Crystal & Space group & System & Functional & Remark & Result & measured \\
\hline
Ba$_{2}$LiO$_{2}$F & #166 & - & HSE06 & - & volume per atom 22 Å3/atom & - \\
L21 Co$_{2}$FeAl & - & - & HSE06 & - & D(E) averaged from about 0.2 eV below to about 0.2 eV above E$_{F}$ 0.207 states/eV per atom; DOS spin polarization near E$_{F}$ 30.17 %; largest local magnetic moment (spin contribution) 3.062 Bohr magnetons & CoFe0.5Al0.5 (Pm-3m): ordered moment 2.68 μB (film, 10 nm, for Fe, 300 K, XMCD sum rules) \\
SnMoS$_{4}$ & - & atomically thin sheet, biaxial in-plane strain ε = +0.8% & PBEsol & - & CBM depth below vacuum 5.8 eV & - \\
CsHBr$_{2}$ & #140 & shear strain of +1.5% between the [110] and [001] directions & PBEsol & doubtful & reciprocal of the direction-averaged inverse hole effective mass 1.100 m₀ & - \\
CsMg$_{2}$Sn$_{2}$As$_{3}$ & #47 & - & r2SCAN & - & volume per atom 30 Å3/atom & - \\
body-centered cubic metallic silver & - & uniaxial strain ε = +1.2% along [001] & HSE12s & - & D(E) averaged from about 0.2 eV below to about 0.2 eV above E$_{F}$ 0.243 states/eV per atom; average band velocity magnitude at E$_{F}$ 16.06 10⁵ m/s & - \\
Hg$_{2}$GaBi$_{5}$ & #8 & - & r2SCAN & doubtful: it relaxed to a cell whose proportions differ from the given one's by over 8% & volume per atom 31 Å3/atom & - \\
Co$_{2}$IrNi$_{3}$Ga$_{2}$ & #115 & - & PBEsol & - & ρ 11.19 g cm⁻³; average nearest-neighbor distance 2.496 Å; lattice parameter a 3.648 Å; lattice constant c 6.977 Å; average of the 12 shortest interatomic distances from the Co site 2.542 Å & - \\
Ca$_{8}$Pd$_{5}$AuZn$_{2}$ & #42 & Fmm2 chemical order, 17% hetero-pairs & HSE06 & doubtful: it includes the strain energy of another functional's geometry & ΔH$_{f}$ -0.7 eV atom⁻¹ & - \\
ZnZr$_{3}$C$_{2}$ & #194 & - & PET-OMat-S (machine-learned potential) & - & lowest zone-center optical phonon frequency (negative if imaginary) 30.14 cm⁻¹ & - \\
Ba$_{4}$Ge & #87 & - & PET-OMAD-S (machine-learned potential) & - & lowest zone-center optical phonon frequency (negative if imaginary) 39.23 cm⁻¹ & - \\
In4PAs3 & Amm2 & - & PET-OMAD-S+D3(BJ) (machine-learned potential) & - & Debye temperature from elastic wave velocities 242.8 K & - \\
tetragonal TiRh & - & uniaxial strain ε = -1.5% along [001] & PBEsol & doubtful: the average over energy may be far from the value at the Fermi level itself, and can even change the other way & D(E) averaged from about 0.2 eV below to about 0.2 eV above E$_{F}$ 1.263 states/eV per atom & - \\
WCo$_{3}$ & #166 & - & SevenNet-l3i5 (machine-learned potential) & - & ΔH$_{f}$ -0.1 eV atom⁻¹ & - \\
C$_{12}$Cl$_{8}$N$_{4}$O$_{2}$ & #12 & - & r2SCAN+D3(BJ) & - & average distance from the Cl site to its first coordination shell 1.695 Å & - \\
SrCa$_{3}$Rh$_{2}$Ag$_{2}$N$_{2}$ & #69 & - & r2SCAN & - & ΔH$_{f}$ -0.6 eV atom⁻¹ & - \\
Mg$_{4}$ZnS$_{4}$Se & #160 & - & HSE06 & - & theoretical smallest direct gap 3.311 eV & - \\
Mn$_{6}$FeInO$_{2}$ & #225 & - & r2SCAN & - & single-crystal elastic constant C44 66.20 GPa; largest local magnetic moment (spin contribution) 3.731 Bohr magnetons; VRH Poisson's ratio 0.193; longitudinal sound velocity v$_{l}$ (polycrystalline) 4.538 km/s; transverse wave speed c$_{T}$ in a polycrystalline solid 2.798 km/s; Debye temperature from elastic wave velocities 383.4 K & - \\
TiCo$_{2}$PdSi$_{5}$ & #156 & - & r2SCAN & - & ρ 5.419 g cm⁻³; average nearest-neighbor distance 2.324 Å; lattice parameter a 3.826 Å; lattice constant c 9.972 Å; average of the 8 shortest interatomic distances from the Pd site 2.511 Å & - \\
NiVGe & #139 & - & RPA@r2SCAN & - & ΔH$_{f}$ -0.2 eV atom⁻¹ & - \\
ditantalum pentoxide & #2 & in the V$_{2}$O$_{5}$ lattice & G0W0+BSE & - & ground-state direct-exciton binding energy 0.792 eV; energy of the lowest optically active exciton 4.801 eV; refractive index n at 589 nm with electron-hole interaction 2.007 & unstrained Ta2O5 (phase not stated): refractive index 2.24 (single crystal, at 514.5 nm) \\
ZrNbSe$_{2}$Te$_{2}$ & #156 & - & r2SCAN+rVV10 & - & volume per atom 26 Å3/atom & - \\
LaAg$_{3}$Al$_{2}$ & #191 & - & MS-PBEl & - & ΔH$_{f}$ -0.4 eV atom⁻¹ & - \\
ordered Ta$_{0.75}$Nb$_{0.25}$Mo & #123 & - & PBEsol & - & D(E) averaged from about 0.2 eV below to about 0.2 eV above E$_{F}$ 0.638 states/eV per atom & - \\